Mg2PtGaO6 (R3), neutral Pt vacancy, 40-atom cell by DFT-r2SCAN → density of states within about 0.4 eV of the Fermi level 0.440 states/eV per atom
orthorhombic Co₃B (Pnma, #62) by SCAN+rVV10 → density of states within about 0.4 eV of the Fermi level 0.773 states/eV per atom, spin polarisation near the Fermi level -61.65 %, largest spin moment on one atom 1.478 μB [measured: ordered moment 1.116 μB (for Co, saturation magnetization)]
YCo2SiP (I4mm), Fe substituting for Co, 1 in 10 by DFT (LDA) → density of states within about 0.4 eV of the Fermi level 0.687 states/eV per atom, net spin moment of the cell 0.000 μB, largest spin moment on one atom 0.000 μB
HfCoAl5 (P4/mmm) by vdW-DF-cx → density of states within about 0.4 eV of the Fermi level 0.345 states/eV per atom
tetragonal Rh₄YSr₂Sb₃ (P-4m2, #115), neutral Sb self-interstitial, 30-atom cell by HISS → density of states within about 0.4 eV of the Fermi level 0.393 states/eV per atom
NbFe2 (Fd-3m), Zn substituting for Fe, 1 in 16 by HSEsol → density of states within about 0.4 eV of the Fermi level 0.674 states/eV per atom, spin polarisation near the Fermi level 34.66 %, largest spin moment on one atom 2.789 μB
monoclinic In₂AgAu₆Sb (Cm, #8), substitutional Pb impurity at the In site (10-fold site), 1 in 6 by DFT-r2SCAN → density of states within about 0.4 eV of the Fermi level 0.293 states/eV per atom
trigonal Sn₂Ag₅Pd (P3m1, #156), substitutional Li impurity at the Ag site (site 3 of 5), 5% Li by DFT-HSE06 → density of states within about 0.4 eV of the Fermi level 0.286 states/eV per atom
rhombohedral Pd₆Ca₈Sr (R-3, #148) by r²SCAN-L → density of states within about 0.4 eV of the Fermi level 0.461 states/eV per atom
Pt5Se6Te4 (P-1), neutral Pt vacancy (next to 6 Te), 30-atom cell by r²SCAN+rVV10 → density of states within about 0.4 eV of the Fermi level 0.324 states/eV per atom
blue gold (In₂Au), substitutional Li impurity at the Au site, 1 in 8 by DFT-PBEsol → density of states within about 0.4 eV of the Fermi level 0.326 states/eV per atom
Sr2Ir4SnSb3 (P-4m2), neutral Sb-on-Ir antisite (site 3 of 3), 30-atom cell by HSE12s → density of states within about 0.4 eV of the Fermi level 0.416 states/eV per atom
BaPd2Bi3 (R-3m), neutral Pd vacancy (next to 6 Bi), 24-atom cell by DFT (LDA) → density of states within about 0.4 eV of the Fermi level 0.401 states/eV per atom
tetragonal CrNb₂TaN₂ (P4/nmm, #129) by DFT-PBEsol → density of states within about 0.4 eV of the Fermi level 0.545 states/eV per atom
BaCuSn (P63/mmc), Ni substituting for Cu, 1 in 8 by BEEF-vdW → density of states within about 0.4 eV of the Fermi level 0.749 states/eV per atom
orthorhombic AgYMg₂ (Cmcm, #63), neutral Mg-site vacancy, 32-atom cell by DFT-r2SCAN → density of states within about 0.4 eV of the Fermi level 0.610 states/eV per atom
tetragonal AgPt₅Si (P4/mmm, #123) by r²SCAN+SOC → density of states within about 0.4 eV of the Fermi level 0.679 states/eV per atom
cubic Al₁₆Ir₇Ti₆ (Fm-3m, #225), substitutional Zn impurity at the Al site (13-fold site), 1 in 16 by DFT-r2SCAN (remark: doubtful) → density of states within about 0.4 eV of the Fermi level 0.571 states/eV per atom
tetragonal Zn₃Cu₂Ta (P4/mmm, #123), neutral Zn-site vacancy (14-fold site), 24-atom cell by DFT-HSE06 → density of states within about 0.4 eV of the Fermi level 0.304 states/eV per atom
orthorhombic PtIrCaSi₂ (Cmme, #67), substitutional Ru impurity at the Ir site, 1 in 6 by DFT-HSE06 → density of states within about 0.4 eV of the Fermi level 0.305 states/eV per atom
tetragonal Rh₂IrTa₃ (P4/mmm, #123), neutral Ta-site vacancy (next to 8 Rh and 4 Ta), 24-atom cell by DFT-HSE06 → density of states within about 0.4 eV of the Fermi level 0.569 states/eV per atom
hexagonal Zn₂Pd₃Hf₃ (P6₃/mcm, #193), substitutional Cd impurity at the Pd site, 1 in 12 by DFT-HSE06 → density of states within about 0.4 eV of the Fermi level 0.479 states/eV per atom
tetragonal In₂Ru (P4/mmm, #123) by optB86b-vdW → density of states within about 0.4 eV of the Fermi level 0.487 states/eV per atom
tetragonal ordered In₀.₅Ga₀.₅S (I4/mcm, #140), neutral S-site vacancy, 32-atom cell by r²SCAN-L → density of states within about 0.4 eV of the Fermi level 0.106 states/eV per atom
IrNi2Sb6 (P-31m) by optB88-vdW → density of states within about 0.4 eV of the Fermi level 0.343 states/eV per atom
rhombohedral Zr₅S₈ (R-3m, #166), neutral S-site vacancy (4-fold site), 26-atom cell by DFT-PBEsol → density of states within about 0.4 eV of the Fermi level 0.414 states/eV per atom
rhombohedral Sn₃AgAu₃ (R-3, #148) by r²SCAN+D3(BJ) → density of states within about 0.4 eV of the Fermi level 0.331 states/eV per atom
hexagonal Ni₃Mo (P6₃/mmc, #194) by DFT-PBEsol → density of states within about 0.4 eV of the Fermi level 1.069 states/eV per atom
tetragonal Ni₁₂PtSb₃ (P4/mmm, #123) by DFT-PBEsol → density of states within about 0.4 eV of the Fermi level 1.167 states/eV per atom
AgCuSnTe3 (P21/m) by DFT-HSE06 → density of states within about 0.4 eV of the Fermi level 0.417 states/eV per atom
rhombohedral Nb₃N₂ (R-3c, #167), neutral H at an interstitial site, 40-atom cell by OFR2 → density of states within about 0.4 eV of the Fermi level 0.465 states/eV per atom
hexagonal PtYAs (P6₃/mmc, #194), substitutional Ca impurity at the Y site (site 2 of 2), 6.25% Ca by r²SCAN+rVV10 → density of states within about 0.4 eV of the Fermi level 0.231 states/eV per atom